Calculations on CsCl-type LaAg with optB88-vdW (remark: without LO-TO splitting) yield a highest zone-center phonon frequency of 98 cm-1.
Calculations on cubic lutetium dihydride (under biaxial strain of -1% in the (001) plane) with PBEsol (remark: without LO-TO splitting) yield a highest zone-center phonon frequency of 1220 cm-1. When unstrained LuH2 (Fm-3m) is measured, the highest zone-centre phonon is 1200 cm⁻¹ (powder, Raman spectroscopy).
Calculations on CrMoN2 (P-6m2, hexagonal) with MACE-MPA-0 (machine-learned potential) (remark: not the ground state; without LO-TO splitting) yield a highest zone-center phonon frequency of 471 cm-1.
With PET-OMat-S (machine-learned potential), we obtain for Ag2PdO2 (Immm, orthorhombic) (remark: without LO-TO splitting) a highest zone-center phonon frequency of 461 cm-1.
Calculations on HfZrO4 (HZO) (P-4m2, tetragonal) (under biaxial strain of +2.4% in the (001) plane) with PBE (remark: without LO-TO splitting) yield a highest zone-center phonon frequency of 610 cm-1.
With LDA, we obtain for CaSeS (Cc, monoclinic) (remark: without LO-TO splitting) a highest zone-center phonon frequency of 322 cm-1.
With PBEsol, we obtain for Ga2PAs (R3m, rhombohedral) (in the unit cell of In2PAs) (remark: without LO-TO splitting) a highest zone-center phonon frequency of 264 cm-1.
With PET-MAD-S 1.6 (machine-learned potential), we obtain for Ta2CuAl5 (P4/mmm, tetragonal) (remark: without LO-TO splitting) a highest zone-center phonon frequency of 365 cm-1.
With LDA, we obtain for TiBiAl2O6 (P4/mmm) (remark: without LO-TO splitting) a highest zone-center phonon frequency of 956 cm-1.
With MACE-MPA-0 (machine-learned potential), we obtain for TaW2N3 (Cm, monoclinic) (remark: without LO-TO splitting) a highest zone-center phonon frequency of 502 cm-1.
With PBE+D3(BJ), we obtain for CdI2-type MgI2 (P-3m1) (+1.2% biaxial strain in the (0001) plane) (remark: without LO-TO splitting) a highest zone-center phonon frequency of 259 cm-1.
Calculations on β-tin nitride with MACE-MPA-0 (machine-learned potential) (remark: without LO-TO splitting) yield a highest zone-center phonon frequency of 705 cm-1.
With MACE-MPA-0 (machine-learned potential), we obtain for W2Al (P42/mnm, tetragonal) (remark: without LO-TO splitting) a highest zone-center phonon frequency of 338 cm-1.
With PBE, we obtain for PtIn2 (Fm-3m) (remark: without LO-TO splitting) a highest zone-center phonon frequency of 130 cm-1.
With GFN1-xTB (tight binding), we obtain for Ru3IrO8 (Cmmm) (remark: without LO-TO splitting) a highest zone-center phonon frequency of 566 cm-1.
With PBEsol, we obtain for alpha-B (R-3m) (-0.75% uniaxial strain along [1-100]) (remark: without LO-TO splitting) a highest zone-center phonon frequency of 1189 cm-1.
With PBEsol, we obtain for MnCoSe (F-43m, cubic) (in the unit cell of MnCoTe) (remark: without LO-TO splitting) a highest zone-center phonon frequency of 190 cm-1.
With Stillinger-Weber (force field), we obtain for Cd2STe (P3m1, trigonal) (under biaxial strain of -0.75% in the (0001) plane) (remark: without LO-TO splitting) a highest zone-center phonon frequency of 351 cm-1.
Calculations on TiHfCN (P4/mmm, tetragonal) (under biaxial strain of +2% in the (001) plane) with PET-MAD-S 1.6 (machine-learned potential) (remark: without LO-TO splitting) yield a highest zone-center phonon frequency of 647 cm-1.
Calculations on zinc-blende InSb (F-43m) (+1% uniaxial strain along [111]) with r²SCAN (remark: without LO-TO splitting) yield a highest zone-center phonon frequency of 172 cm-1. Measurements on unstrained InSb (F-43m) find a highest zone-centre phonon of 184.8 cm⁻¹.
With PET-OMAD-S (machine-learned potential), we obtain for Cd2SeTe (R3m, rhombohedral) (under biaxial strain of +1% in the (0001) plane) (remark: without LO-TO splitting) a highest zone-center phonon frequency of 171 cm-1.
Calculations on AlH3 (R-3c) with PBE (remark: without LO-TO splitting) yield a highest zone-center phonon frequency of 1983 cm-1.
Calculations on InGa3Se3S (P3m1, trigonal) with PET-MAD-S 1.6+D3(BJ) (machine-learned potential) (remark: without LO-TO splitting) yield a highest zone-center phonon frequency of 324 cm-1.
Calculations on Ge4TeSe3 (R3m, rhombohedral) with PBEsol (remark: without LO-TO splitting) yield a highest zone-center phonon frequency of 143 cm-1.
Calculations on Ba2SrZr3O9 (P4/mmm) with rigid-ion Morse (force field) (remark: without LO-TO splitting) yield a highest zone-center phonon frequency of 880 cm-1.
With PET-OMAD-S (machine-learned potential), we obtain for In4AsSb3 (P-4m2, tetragonal) (P = 1 GPa) (remark: without LO-TO splitting) a highest zone-center phonon frequency of 200 cm-1.
Calculations on TaNb2Ru9 (Cmmm, orthorhombic) with PET-OMat-S (machine-learned potential) (remark: without LO-TO splitting) yield a highest zone-center phonon frequency of 196 cm-1.
Calculations on WIn2B2 (Imm2, orthorhombic) with MACE-MPA-0 (machine-learned potential) (remark: without LO-TO splitting) yield a highest zone-center phonon frequency of 587 cm-1.
Calculations on SiNbN2 (P3m1) with MACE-MPA-0 (machine-learned potential) (remark: without LO-TO splitting) yield a highest zone-center phonon frequency of 891 cm-1.
With r²SCAN, we obtain for MgCd2TeO6 (Fm-3m) (remark: without LO-TO splitting) a highest zone-center phonon frequency of 871 cm-1.
Calculations on In2GaAlO6 (P-6m2, hexagonal) with MACE-MPA-0 (machine-learned potential) (remark: without LO-TO splitting) yield a highest zone-center phonon frequency of 685 cm-1.
Calculations on CrFePt3Ni3 (P-4m2) with MACE-MPA-0 (machine-learned potential) (remark: without LO-TO splitting) yield a highest zone-center phonon frequency of 239 cm-1.